DFT results

WC run on GeTi3O8 (space group Cmmm, orthorhombic) finished: calculated VBM–CBM gap = 1.4 eV
SevenNet-0 (machine-learned potential) run on NbNiSi (space group P4/nmm) finished: average volume per atom = 16 Å³/atom
PET-OMAD-S (machine-learned potential) run on Ti2CdPb (space group Pmmm), +1.5% biaxial strain in the (001) plane finished: lowest zone-center optical phonon frequency (negative if imaginary) = 86.55 cm⁻¹
MACE-MPA-0 (machine-learned potential) run on LiFe6Ge3Si (space group R3m, rhombohedral) finished: compression modulus = 119 GPa
GLLB-SC run on α-quartz SiO2, -2% strain applied along the [0001] axis finished: calculated smallest direct gap = 10.05 eV [lab value: unstrained SiO2 (P42/mnm): optical gap 8.75 eV (single crystal, 290 K, optical absorption threshold)]
DFT-PBEsol run on CsCl-type RuSi (space group Pm-3m, cubic), +2.4% shear deformation between [001] and [110] finished: lowest zone-center optical phonon frequency (negative if imaginary) = 210.3 cm⁻¹
HSE06@PBE run on NaH2OCl (space group Cmcm, orthorhombic), 3 GPa finished: calculated VBM–CBM gap = 7.0 eV
DFT-PBEsol run on HfTe2 (space group Fd-3m, cubic) finished: formation energy from the elements = -0.8 eV/atom
SevenNet-l3i5 (machine-learned potential) run on Sr2TiSnO6 (space group P4/mbm) finished: formation energy from the elements = -2.7 eV/atom
DFT-PBE run on Mo4Ge3Sn (space group R3m, rhombohedral) finished: DOS within ~0.2 eV of EF = 0.719 states/eV per atom
DFT-r2SCAN run on cubic SnTe, +2% biaxial strain parallel to (110) finished: energy difference ΔE with respect to the unstrained lattice = 7.038 meV atom⁻¹, average in-plane stress (tensile positive) = 1.714 GPa
PET-OMAD-S (machine-learned potential) run on TaNb3C2N2 (space group Pmm2, orthorhombic), +1.5% biaxial strain parallel to (001) finished: average volume per atom = 11 Å³/atom
PBE+D3(BJ) run on Ta2Ti2S5Se3 (space group Pm) finished: average nearest-neighbor distance at the 6-coordinate Ti site = 2.488 Å
DFT-PBEsol run on Hf3NbO8 (space group Amm2, orthorhombic), -2% strain applied along the [010] axis finished: energy difference ΔE with respect to the unstrained lattice = 3.534 meV atom⁻¹, uniaxial stress (tension positive) = -5.154 GPa
MACE-MPA-0 (machine-learned potential) run on LaAs (space group F-43m, cubic), 1 GPa finished: relative enthalpy (rocksalt structure taken as zero) = 562.0 meV atom⁻¹
SevenNet-l3i5 (machine-learned potential) run on MgZnSn2O6 (space group R3, rhombohedral) finished: lowest zone-center optical phonon frequency (negative if imaginary) = 115.9 cm⁻¹
DFT-PBE run on HgMg2SeTe2 (space group I-4m2, tetragonal) finished: θD from the mean sound velocity = 173.7 K
PBE+U run on CaFe2SiO6 (space group Cc, monoclinic) finished: average volume per atom = 12 Å³/atom
GFN1-xTB (tight binding) run on Mo4S7Se (space group Pm, monoclinic), -3% biaxial strain parallel to (001) (remark: doubtful: it relaxed to a cell whose proportions differ from the given one's by over 8%) finished: energy difference ΔE with respect to the unstrained lattice = 19.80 meV atom⁻¹, average in-plane stress (tensile positive) = -6.101 GPa
DFT-PBEsol run on Ti2Mo4Co7 (space group R3m, rhombohedral) finished: DOS within ~0.4 eV of EF = 1.254 states/eV per atom
LAK run on TiWRuAl2 (space group I4mm), +2% uniaxial strain along [100], other dimensions held finished: calculated VBM–CBM gap = 0.0 eV
EAM (force field) run on CoCuAl (space group F-43m, cubic), +1.5% biaxial (111) strain at constant perpendicular cell length finished: energy difference ΔE with respect to the unstrained lattice = 4.864 meV atom⁻¹, average in-plane stress (tensile positive) = 3.296 GPa
DFT-r2SCAN run on Hf2Ti2AlN3 (space group P6_3/mmc, hexagonal), -1% biaxial strain parallel to (0001) finished: strain perpendicular to the (0001) plane = 0.675 %
MACE-MPA-0+D3(BJ) (machine-learned potential) run on tetradymite-type Sb2SeTe2, +2.25% biaxial (0001) strain at constant perpendicular cell length (remark: without LO-TO splitting) finished: ω_max(Γ) = 172 cm⁻¹ [lab value: unstrained Sb2SeTe2 (rhombohedral tetradymite-type, R-3m): highest zone-centre phonon 168 cm⁻¹ (300 K, polarised micro-Raman)]